[BLYP] PtCu3 in Pm-3m: ΔHf = -0.15 eV per atom; vs experimental value: formation enthalpy = -43.19 kJ/mol (powder, direct synthesis calorimetry)
[r²SCAN, at 300 K with vibrations] pyrite-type manganese disulfide: average volume per atom = 18.8 Å³ per atom; vs experimental value: volume = 18.76 Å³/atom (diffraction)
[LAK] Co3Al2Si3O12 in Ia-3d: ΔHf = -2.56 eV per atom
[optB86b-vdW] tetragonal tungsten disilicide in I4/mmm: average volume per atom = 13.6 Å³ per atom; vs experimental value: volume = 13.48 Å³/atom (diffraction)
[vdW-DF3-opt2] silver(I) chromate in Pnma: average volume per atom = 13.7 Å³ per atom; vs experimental value: volume = 13.99 Å³/atom (diffraction)
[r²SCAN+D4] magnetite (Fe3O4) in Fd-3m: unit-cell parameter a = 8.392 Å; vs experimental value: a = 8.397 Å (magnetite (spinel))
[G0W0@HSE06] alpha-lithia, on the r2SCAN structure: calculated minimum direct energy gap = 9.17 eV
[PBEsol] CuAl2-type Zr₂Ni: stiffness matrix element C33 = 175 GPa, stiffness matrix element C44 = 28.2 GPa, stiffness matrix element C66 = 9.9 GPa; vs experimental value: C33 = 144.8 GPa (single crystal, 293 K), C44 = 23.99 GPa (single crystal, 293 K), C66 = 9.66 GPa (single crystal, 293 K)
[HSE06] ilmenite nickel(II) titanate in R-3, on the r2SCAN+rVV10 structure (remark: on the structure from r²SCAN+rVV10, of the electrons alone, at long wavelengths): n = 2.28, refractive index anisotropy (Δn) = 0.153
[LAK] B2 nickel titanium in Pm-3m: average volume per atom = 14.2 Å³ per atom; vs experimental value: TiNi (P21/m): volume = 13.73 Å³/atom (diffraction)
[revPBE] bismuth oxyselenide in I4/mmm: electronic dielectric constant = 12.6; vs experimental value: electronic permittivity = 13.3 (single crystal, in the basal plane, infrared reflectivity fit)
[r²SCAN+D4] Na2Zn3(SeO3)4 in C2/c: average volume per atom = 13.8 Å³ per atom; vs experimental value: volume = 14.16 Å³/atom (293 K, diffraction)
[BEEF-vdW] Li₂WO₃(TeO₃) in P2₁/c: unit-cell parameter a = 5.447 Å, b = 13.386 Å, unit cell dimension c = 8.618 Å, angle between the a and c axes = 124.76 deg
[vdW-DF-cx] Nb₃Se₅Cl₇ in P2₁/m: ΔHf = -1.10 eV per atom
[BLYP] ferric selenite in P6₃/m: spin moment of iron = 3.65 Bohr magnetons
[r²SCAN] Co2MnSn in Fm-3m: average volume per atom = 13.2 Å³ per atom; vs experimental value: volume = 13.57 Å³/atom (diffraction)
[r²SCAN] CoSb2O6 in P42/mnm: atomization energy per atom = 4.50 eV per atom
[B3LYP] rocksalt hafnium mononitride: average volume per atom = 11.9 Å³ per atom; vs experimental value: volume = 11.53 Å³/atom (diffraction)
[r²SCAN] LuNiSi₃ in Cmmm: average volume per atom = 15.7 Å³ per atom
[r²SCAN-L] Bi₆Cu₃S₁₀I in Pnma: unit-cell parameter a = 17.632 Å, b = 4.009 Å, unit cell dimension c = 27.535 Å; vs experimental value: a = 17.476, b = 4.008, c = 27.391 Å (296 K, diffraction, on the paper's own axes)
[B3LYP] cubic Laves phase lanthanum dialuminide in Fd-3m: ΔHf = -0.58 eV per atom; vs experimental value: formation enthalpy = -36 kcal/mol (298 K)
[PBE] cubic GaV₄S₈: spin moment of vanadium = 1.06 Bohr magnetons; vs experimental value: GaV4S8 (rhombohedral lacunar spinel, R3m): ordered moment = 0.22 μB (for V, 1.5 K, powder neutron diffraction)
[AM05] zircon-type ytterbium orthovanadate: spin moment of ytterbium = 0.81 Bohr magnetons
[rev-vdW-DF2, Reuss's bound, as under hydrostatic pressure] argutite (germania): bulk modulus B0 = 211 GPa; vs experimental value: bulk modulus = 258 GPa (rutile, K' assumed 7)
[r²SCAN with independent particles and HSE06's gap] chalcopyrite AGSe in I-42d, on the r2SCAN structure (remark: at long wavelengths): n = 2.68, refractive index anisotropy (Δn) = 0.0383; vs experimental value: refractive index = 2.57 (chalcopyrite), size of the birefringence = 0.033 (single crystal, negative uniaxial)
[revTPSS] sulvanite Cu₃VS₄ in P-43m: average volume per atom = 19.2 Å³ per atom; vs experimental value: volume = 19.59 Å³/atom (diffraction)
[r²SCAN+D3] BaY₂ZnO₅ in Pnma: average volume per atom = 13.7 Å³ per atom; vs experimental value: volume = 13.81 Å³/atom (diffraction)
[RPBE] Rb(H₂SeO₃)(HSeO₃) in P2₁2₁2₁: average volume per atom = 17.7 Å³ per atom; vs experimental value: volume = 13.74 Å³/atom (diffraction)
[BLYP] rocksalt ytterbium monophosphide: orientation-averaged shear modulus G = 35.4 GPa, isotropic modulus of elasticity E = 88.5 GPa, isotropic Poisson ratio ν = 0.252, stiffness matrix element C11 = 137 GPa, stiffness matrix element C12 = 20.7 GPa, stiffness matrix element C13 = 20.7 GPa; vs experimental value: C11 = 270.3 GPa (NaCl structure, single crystal, Brillouin scattering), C12 = 150.4 GPa (NaCl structure, single crystal, Brillouin scattering)
[PBE0] TaPt₃ in P2₁/m: average volume per atom = 15.5 Å³ per atom; vs experimental value: volume = 15.35 Å³/atom (diffraction)
[PET-OMat (a learned potential that was trained on PBE), at its own relaxed structure and not DFT's] CrB-type yttrium monosilicide: average volume per atom = 21.7 Å³ per atom
[B3LYP] fcc aluminum: bulk modulus B0 = 68 GPa; vs experimental value: bulk modulus = 70 GPa (typical value)